According to r²SCAN0, monoclinic WZnO4 (remark: without LO-TO splitting) has a highest phonon wavenumber at q = 0 (without LO–TO splitting) of 951 1/cm. Measurements on it find a highest zone-centre phonon of 906.9 cm⁻¹ (wolframite, highest Raman-active mode (Ag); infrared modes not listed, Raman spectroscopy).

According to HSEsol, GdK3F6 (P2_1/c) has a calculated electronic band gap of 8.27 eV.

At the r²SCAN+rVV10, at 300 K with vibrations level, rock-salt CaTe (Fm-3m) shows a volume per atom of 32.4 A^3/atom. Experiment gives it a volume of 31.93 Å³/atom (diffraction).

At the SCAN level, rock-salt HfN (Fm-3m) shows a ΔEf of -1.85 eV atom⁻¹. In the lab, it shows a formation enthalpy of -373.6 kJ/mol (298 K, Kubaschewski thermochemical tables).

According to MS2, orthorhombic ZnSiN2 (Pna21) has a ΔEf of -0.80 eV atom⁻¹.

According to LAK, GdB6 (Pm-3m) has a ΔEf of -0.45 eV atom⁻¹.

According to HSE06+D3, zero-dimensional perovskite PbCs4Br6 (R-3c) has a calculated electronic band gap of 4.70 eV. In experiments on it, the optical gap is 3.94 eV (single crystal, 295 K, optical absorption).

At the PBE0 level, InO3H3 (R-3) shows a lattice constant a of 11.332 Å and a c of 6.870 Å.

According to GGA-PBE, rock-salt SnTe (Fm-3m) has a volume per atom of 32.9 A^3/atom. In the lab, it shows a volume of 31.45 Å³/atom (diffraction).

According to revPBE, YCsTe3O8 (R-3) has a volume per atom of 19.0 A^3/atom. In the lab, it shows a volume of 17.48 Å³/atom (298 K, diffraction).

According to LDA, NaCaB5O6(OH)6·5H2O (P-1) has a calculated minimum vertical gap between the valence and conduction bands of 5.48 eV.

At the r²SCAN+rVV10 level, beta-brass (ZnCu) shows an effective isotropic shear modulus μ of 42.1 GPa, a polycrystalline elastic modulus E of 115 GPa, a Poisson's ratio of a randomly oriented polycrystal of 0.365, an elastic modulus C11 of 154 GPa, an elastic modulus C12 of 136 GPa and an elastic modulus C13 of 136 GPa. In the lab, ZnCu (Pm-3m) shows a shear modulus of 36.9 GPa (298 K, Hill average of single-crystal elastic constants, ultrasonic), a Poisson's ratio of 0.356 (298 K, adiabatic, Hill average of single-crystal elastic constants, ultrasonic), a C11 of 129.1 GPa (bcc, single crystal, ordered) and a C12 of 109.7 GPa (experiment). In the lab, ZnCu (bcc) shows a Young's modulus of 98.067 GPa (polycrystal).